cubic SrTiO3 (space group Pm-3m) by PET-OMat-S (machine-learned potential) → lowest optical phonon frequency at Γ (imaginary shown as negative) -130.2 1/cm
gallium yttrium nitride (Ga₂YN₃) (space group #71) by GGA-PBE → lowest optical phonon frequency at Γ (imaginary shown as negative) -263.8 1/cm
TaNbBi₂ intermetallic (space group #7) by PET-OMAD-S (machine-learned potential) → lowest optical phonon frequency at Γ (imaginary shown as negative) 42.49 1/cm
sulvanite NbCu₃Te₄ (space group #215) by GGA-PBEsol → lowest optical phonon frequency at Γ (imaginary shown as negative) 63.55 1/cm, one-third of the trace of the high-frequency dielectric tensor 10.67, polarization-averaged long-wavelength refractive index 3.266, Δn (n_e − n_o) 0.000
copper selenide (CuSe) (space group #186) by GGA-PBE → lowest optical phonon frequency at Γ (imaginary shown as negative) 56.12 1/cm
ZnGeN₂ (space group #156), +2.4% uniaxial strain along [11-20] by PET-OMAD-S (machine-learned potential) → lowest optical phonon frequency at Γ (imaginary shown as negative) 98.01 1/cm
WS2, sheet, +0.75% biaxial strain in its plane by revPBE → lowest optical phonon frequency at Γ (imaginary shown as negative) 279.2 1/cm
indium gallium selenide (InGaSe₂) (space group #160), at 2 GPa by r2SCAN+D3(BJ) → lowest optical phonon frequency at Γ (imaginary shown as negative) 50.42 1/cm
lead titanium oxide (PbTiO₃) (space group #221), at 20 GPa by CHGNet 0.3.0 (machine-learned potential) → lowest optical phonon frequency at Γ (imaginary shown as negative) -175.6 1/cm
AuCuAl₂ intermetallic (space group #164) by PET-OMAD-S (machine-learned potential) → lowest optical phonon frequency at Γ (imaginary shown as negative) 99.97 1/cm
tungsten molybdenum sulfide (W₂MoS₆) (space group #156), -1.5% biaxial strain in the (0001) plane by rVV10 → lowest optical phonon frequency at Γ (imaginary shown as negative) 20.41 1/cm
Pb2ZnSSe2 (space group I-4m2), on the lattice of Cd2ZnSSe2 by GGA-PBE → lowest optical phonon frequency at Γ (imaginary shown as negative) -85.42 1/cm
hafnium platinum sulfide (HfPtS₄) (space group #10) by PET-MAD-S 1.6+D3(BJ) (machine-learned potential) → lowest optical phonon frequency at Γ (imaginary shown as negative) -26.32 1/cm
Zn3S2Se (space group P3m1), at 3 GPa by Stillinger-Weber (force field) → lowest optical phonon frequency at Γ (imaginary shown as negative) 81.54 1/cm
Sr2NCl (space group R-3m), -1% biaxial strain in the (0001) plane by CHGNet 0.3.0+D3(BJ) (machine-learned potential) → lowest optical phonon frequency at Γ (imaginary shown as negative) 72.97 1/cm
Cd₂SeTe (space group #166), on the lattice of Sn2SeTe by PET-MAD-S 1.6 (machine-learned potential) → lowest optical phonon frequency at Γ (imaginary shown as negative) -68.48 1/cm
aluminum gallium nitride (AlGaN₂) (space group #123), +1% uniaxial strain along [110] by PBE+D3(BJ) → lowest optical phonon frequency at Γ (imaginary shown as negative) 212.7 1/cm, one-third of the trace of the high-frequency dielectric tensor 6.529; vs lab value: Al0.5Ga0.5N (alloy, P63mc): electronic permittivity 4.4 (film, in the basal plane, infrared ellipsometry)
YGaAl2N4 (space group P3m1), on the lattice of InGaAl2N4 by GGA-PBEsol → lowest optical phonon frequency at Γ (imaginary shown as negative) 57.53 1/cm
lithium silver chloride (LiAgCl₂) (space group #166), +0.8% uniaxial strain along [1-100] by SevenNet-l3i5 (machine-learned potential) → lowest optical phonon frequency at Γ (imaginary shown as negative) 63.93 1/cm
hafnium zirconium tungsten bromide (HfZr₂WBr₁₂) (space group #166) by PET-MAD-S 1.6 (machine-learned potential) → lowest optical phonon frequency at Γ (imaginary shown as negative) -44.85 1/cm
MnFePt intermetallic (space group #156) by SevenNet-0 (machine-learned potential) (remark: not the ground state) → lowest optical phonon frequency at Γ (imaginary shown as negative) 74.03 1/cm
GaBP₂ (space group #156), +2% biaxial strain in the (0001) plane by SCAN → lowest optical phonon frequency at Γ (imaginary shown as negative) 116.6 1/cm
lanthanum platinum tin oxide (La₂PtSnO₆) (space group #148) by SevenNet-0 (machine-learned potential) → lowest optical phonon frequency at Γ (imaginary shown as negative) -41.52 1/cm
GaIn₂BSb₄ (space group #160) by PET-OMat-S (machine-learned potential) → lowest optical phonon frequency at Γ (imaginary shown as negative) 31.40 1/cm
orthorhombic NiLi₂O₂ by GGA-PBEsol → lowest optical phonon frequency at Γ (imaginary shown as negative) 262.3 1/cm
indium silver bismuth antimonide (InAg₂BiSb₂) (space group #160) by PET-OMat-S (machine-learned potential) → lowest optical phonon frequency at Γ (imaginary shown as negative) 21.57 1/cm
alpha-GeTe (space group R3m), +2% biaxial strain in the (0001) plane by GGA-PBEsol → lowest optical phonon frequency at Γ (imaginary shown as negative) 38.82 1/cm
Al₂CoO₄ spinel by GGA-PBEsol → lowest optical phonon frequency at Γ (imaginary shown as negative) 188.7 1/cm
wurtzite MgTe (space group #186) by GGA-PBEsol → lowest optical phonon frequency at Γ (imaginary shown as negative) 36.29 1/cm
SnSi₂Ge₃ (space group #119), +3% biaxial strain in the (001) plane by PET-OMat-S (machine-learned potential) → lowest optical phonon frequency at Γ (imaginary shown as negative) 66.02 1/cm
ScAl5N6 (space group R3) by GGA-PBEsol → lowest optical phonon frequency at Γ (imaginary shown as negative) 181.9 1/cm, one-third of the trace of the high-frequency dielectric tensor 5.036, polarization-averaged long-wavelength refractive index 2.244, Δn (n_e − n_o) 0.064
cadmium titanium oxide (Cd₂TiO₄) (space group #55) by GGA-PBE (remark: doubtful) → lowest optical phonon frequency at Γ (imaginary shown as negative) -159.9 1/cm